crystal	space group	case	functional	volume per atom [Å³ per atom]	experiment
rock-salt scandium phosphide	Fm3̄m	-	PET-OMat-S (machine-learned potential)	18.8	volume = 18.74 Å³/atom (diffraction)
L12 AuAg₃	Pm3̄m	-	PET-OMAD-S (machine-learned potential)	16.6	-
L12 Pt3Sn	Pm-3m	at 3 GPa	optB88-vdW	16.9	Pt3Sn (Pm-3m) at ambient pressure: volume = 16.00 Å³/atom (diffraction)
B₂AsSb	R3m	at a pressure of 2 GPa	PET-OMat-S (machine-learned potential)	15.9	-